{"compound": "CsFeSnSe₃", "space_group": "Fmmm", "method": "r2SCAN linear response, mean field", "mean-field Néel temperature by linear response [K]": 1536}
{"compound": "TlSe-type KInS₂", "method": "HSE06 hybrid DFT", "theoretical least direct gap [eV]": 3.30}
{"compound": "MnTi₂O₄", "space_group": "I4₁/a", "method": "r2SCAN+U", "remark": "the magnetic order is undecided", "largest atomic moment [μB]": 4.06, "magnetisation [T]": 0.43, "lead of parallel spins over the best other order [meV per magnetic atom]": -20}
{"compound": "Ca₂HgAs₂", "space_group": "I4/mmm", "method": "r2SCAN meta-GGA", "theoretical band gap [eV]": 0.2}
{"compound": "9R-cesium nickel fluoride", "method": "r2SCAN+U", "volume [Å³ per atom]": 16, "measured": "CsNiF3 (P63/mmc): volume = 17.60 Å³/atom (diffraction)"}
{"compound": "GdY₂As₂", "space_group": "Immm", "method": "r2SCAN meta-GGA", "largest atomic moment [μB]": 7.16, "magnetisation [T]": 0.00, "size of the spin polarisation at Fermi level [%]": 0.0, "lead of parallel spins over the best other order [meV per magnetic atom]": -55.6}
{"compound": "titanium borate (TiBO₃)", "space_group": "C2/c", "method": "r2SCANh", "largest atomic moment [μB]": 0.74, "magnetisation [T]": 0.25, "lead of parallel spins over the best other order [meV per magnetic atom]": 0.0}
{"compound": "RbBi₂IF₆", "space_group": "Cmmm", "method": "r2SCAN+rVV10", "net moment [μB per atom]": 0.0}
{"compound": "A15 V₃Rh", "method": "r2SCAN meta-GGA", "density [g/cm³]": 7.94, "energy above competing phases [meV/atom]": -89, "cohesive energy [eV/atom]": 5.23, "states at Fermi level [per eV per atom]": 0.50}
{"compound": "AlHSe", "space_group": "Pnnm", "method": "r2SCAN+rVV10", "net moment [μB per atom]": 0.0}
{"compound": "Mg₅CoO₆", "space_group": "C2/m", "method": "PBE+U", "energy of formation [eV per atom]": -2.7}
{"compound": "ZrMn6Ga2Ge4", "space_group": "P6/mmm", "method": "r2SCAN meta-GGA", "density [g/cm³]": 7.62, "cohesive energy [eV/atom]": 3.81, "states at Fermi level [per eV per atom]": 0.417}
{"compound": "Lu₂CrF₈", "space_group": "Cmmm", "method": "r2SCAN+U", "volume [Å³ per atom]": 20}
{"compound": "LiPt₇", "space_group": "Fm3̄m", "method": "r2SCAN meta-GGA", "density [g/cm³]": 19.26, "energy above competing phases [meV/atom]": -37, "cohesive energy [eV/atom]": 5.44, "states at Fermi level [per eV per atom]": 1.09}
{"compound": "OsC₃O₃I₃", "space_group": "P1̄", "method": "r2SCAN+D3", "energy of formation [eV per atom]": -0.6}
{"compound": "terbium(III) sulfide (Tb₂S₃)", "space_group": "Cmcm", "method": "r2SCAN meta-GGA", "density [g/cm³]": 5.95, "measured": "Tb2S3 (orthorhombic, Pnma): density = 6.28 g/cm³"}